DFT results

compound  space group  case  functional  remark  result  observed
In4N3P  Cm  -  r2SCAN  -  calculated density 6.193 g/cm³; average nearest-neighbour interatomic distance 2.219 Å; unit cell dimension a 12.01 Å; cell length b 7.387 Å; c 8.788 Å; conventional unit-cell parameter β 132.9 °  -
RhSeSO8  Cm  at 4 GPa  r2SCAN+D3(BJ)  -  reflectance (589 nm) 13.10 %; n(589 nm) 2.111; extinction coefficient κ (λ = 589 nm) 0.195; n(193 nm) 1.675; extinction coefficient κ (λ = 193 nm) 0.828  -
Nb2TaMo  Fm-3m  on the lattice of Nb2WMo  HSE06  -  DOS within ~0.2 eV of EF 0.843 states/eV per atom; Fermi velocity averaged over the Fermi surface 7.581 10⁵ m/s  -
FePt4PdP  P4/mmm  -  r2SCAN  -  computed band gap Eg 0.0 eV  -
calcium hexafluorotitanate  Fm-3m  -  PBEsol  -  E_form -3.7 eV atom⁻¹  -
Ag2TlFeS4  I-4  -  PET-OMat-S (machine-learned potential)  -  bulk elastic modulus 51 GPa  -
LaCuIn  P63/mmc  -  PET-MAD-S 1.6 (machine-learned potential)  -  VRH shear modulus G 23.81 GPa; Young's modulus E in the Hill approximation 63.67 GPa; Poisson's ratio νH in the Hill approximation 0.337; polycrystalline longitudinal sound velocity 3.673 km s⁻¹; polycrystalline transverse sound velocity 1.822 km s⁻¹; Debye temperature from elastic wave velocities 209.7 K  -
V2Sn3S6Se4  P3m1  -  r2SCAN+D3(BJ)  doubtful: the cells may differ in a second way, such as a distortion that only some of them made, so their differences needn't come from the stated change  DOS within ~0.4 eV of EF 0.346 states/eV per atom  -
Sn2BiSbSe5  Cmc21  -  r2SCAN-L  -  atomic volume 30 A^3/atom  -
Hg2Zn2S3Te  R3m  -  r2SCAN  -  atomic volume 25 A^3/atom  -
tellurium  Pnnm  -  HSE06+D3(BJ)  -  computed minimum direct band gap 1.131 eV  Te (hexagonal, P3121): band gap 0.32 eV (electrical conductivity)
CdGd3O  R-3m  -2% uniaxial strain along [0001]  HSE06  -  computed band gap Eg 0.0 eV  -
Ge2ZrF8  C2/m  +1% uniaxial strain along [010], other dimensions held  r2SCAN+rVV10  -  average nearest-neighbour interatomic distance 1.962 Å; shortest Zr–X distance (X in the first shell) 2.018 Å; maximum first-shell Zr–neighbour separation r_max 2.038 Å  -
CoNi4Ag3  P4mm  +3% biaxial strain in the (100) plane  MACE-MPA-0 (machine-learned potential)  -  strain energy Es 10.28 meV per atom; ⟨σ∥⟩ (tension positive) 3.688 GPa  -
ZrAgSi  I4/mmm  -  OFR2  -  DOS within ~0.2 eV of EF 0.280 states/eV per atom  -
C6H2Br2N2O  P212121  at 4 GPa  r2SCAN+D3(BJ)-ATM  -  atomic volume 12 A^3/atom  C6H2Br2N2O (P212121) at ambient pressure: volume 13.87 Å³/atom (200 K, diffraction)